Computed values

r²SCANh run on orthorhombic Sr27Se20S6 (space group Immm) finished: magnetic moment = 0.0 μ_B/atom
DFT-r2SCAN run on orthorhombic Na2NiAlO4 (space group Imma) finished: magnetic moment = 0.0 μ_B/atom
a learned potential, on a structure that the potential relaxed and DFT didn't run on orthorhombic YScO3 (space group Pnma) finished: volume after relaxation with a machine-learning interatomic potential instead of DFT = 12.12 Å³/atom, MLFF formation energy E_form of the MLFF-optimised structure without DFT re-optimisation = -3.973 eV/atom, ML-potential decomposition energy (negative if stable, structure relaxed by the potential and not by DFT) = 10 meV per atom
DFT-r2SCAN run on hexagonal Ba3Zn3Bi4 (space group P63/mmc), treated as non-magnetic finished: V/N = 38 Å³/atom
r²SCAN+rVV10 run on hexagonal BeCdSn2As2 (space group P63mc) finished: magnetic moment = 0.0 μ_B/atom
DFT-r2SCAN run on triclinic La2NbAg (space group P-1) (remark: the magnetic order is undecided) finished: maximum magnetic moment on an individual atom = 0.30 μB, magnetic polarization J = 0.12 T, magnitude of the spin polarisation P at the Fermi energy = 12 %, lowest energy among non-FM spin configurations, referenced to FM = 0.0 meV per magnetic atom
DFT-r2SCAN run on tetragonal LiMg2FeTe4 (space group I-42m) finished: calculated band gap = 1.1 eV
DFT-r2SCAN run on orthorhombic ScVSi4 (space group Amm2) finished: magnetic moment = 0.0 μ_B/atom
r²SCAN+rVV10 run on orthorhombic SiS2 (space group Pna21), treated as non-magnetic finished: V/N = 21 Å³/atom [experiment: SiS2 (I-42d): volume 21.34 Å³/atom (diffraction)]
DFT-r2SCAN run on RbN (space group P-1) finished: maximum magnetic moment on an individual atom = 0.15 μB, magnetic polarization J = 0.00 T, magnitude of the spin polarisation P at the Fermi energy = 0.00 %, lowest energy among non-FM spin configurations, referenced to FM = -12.5 meV per magnetic atom
r²SCAN+rVV10 run on SbBSeS3 (space group P212121) finished: magnetic moment = 0.0 μ_B/atom
r²SCAN+rVV10 run on triclinic RuAu3P3 (space group P-1) finished: magnetic moment = 0.0 μ_B/atom
DFT-r2SCAN run on tetragonal BaVC (space group P4/nmm) finished: calculated density = 4.20 g/cm^3, signed distance to the hull of all other phases (positive above) = 108 meV per atom, E_coh per atom = 5.08 eV/atom, DOS at the Fermi level = 0.34 per eV per atom
DFT-r2SCAN run on Cr2HfGeSe6 (space group Fdd2) finished: B_0 = 49 GPa
DFT-r2SCAN run on tetragonal BeP2N4 (space group I-4) finished: calculated band gap = 3.6 eV
DFT-r2SCAN run on hexagonal Re3FeRu2B6 (space group P-6m2) finished: magnetic moment = 0.0 μ_B/atom
r²SCAN+U run on rhombohedral Na2FeIrO6 (space group R3) finished: B_0 = 79 GPa
DFT-r2SCAN run on monoclinic In2WN4 (space group P21/c) finished: calculated density = 6.50 g/cm^3, signed distance to the hull of all other phases (positive above) = 98 meV per atom, E_coh per atom = 4.72 eV/atom
DFT-r2SCAN run on orthorhombic LaRhB (space group Cmmm) finished: calculated density = 7.87 g/cm^3, signed distance to the hull of all other phases (positive above) = 43 meV per atom, E_coh per atom = 5.89 eV/atom, DOS at the Fermi level = 0.24 per eV per atom
r²SCAN+rVV10 run on triclinic HgReO3 (space group P-1) finished: V/N = 16 Å³/atom
r²SCAN+U run on orthorhombic Fe2In3GaO9 (space group Cmcm) finished: modulus of rigidity = 77 GPa, elastic modulus = 204 GPa
DFT-r2SCAN run on monoclinic ordered Ga1.5Al0.5O3 (space group C2/m) finished: ΔH_f = -2.4 eV/atom
DFT-r2SCAN run on Zn2N (space group R-3m) finished: ΔH_f = 0.1 eV/atom
GW (G0W0 from HSE06) run on orthorhombic Rb2TlBi2F10 (space group Pmmm), start: HSE06 finished: calculated band gap = 5.2 eV
r²SCAN+rVV10 run on tetragonal Y2Co2Se5 (space group P-4m2) finished: magnetic moment = 0.0 μ_B/atom
DFT-r2SCAN run on hexagonal W2Mo2Fe3 (space group P6/mmm) finished: maximum magnetic moment on an individual atom = 2.31 μB, magnetic polarization J = 0.00 T, magnitude of the spin polarisation P at the Fermi energy = 0.00 %, lowest energy among non-FM spin configurations, referenced to FM = -66 meV per magnetic atom
DFT-r2SCAN run on tetragonal Ba2V5As5 (space group I4/m) finished: V/N = 23 Å³/atom
r²SCAN+rVV10 run on monoclinic Bi3Se2S2 (space group C2/m) finished: ΔH_f = -0.3 eV/atom
r²SCAN+rVV10 run on orthorhombic SnMoN (space group Pmc21) finished: V/N = 15 Å³/atom
DFT-r2SCAN run on rhombohedral EuTiCr3As5 (space group R3m) finished: V/N = 19 Å³/atom
r²SCAN+U run on monoclinic Fe3AsO6 (space group Cm) finished: maximum magnetic moment on an individual atom = 3.73 μB, magnetic polarization J = 0.00 T, lowest energy among non-FM spin configurations, referenced to FM = -203 meV per magnetic atom
r²SCAN+U run on CuBeO2 (space group P42/mmc) finished: calculated density = 4.98 g/cm^3, signed distance to the hull of all other phases (positive above) = 30 meV per atom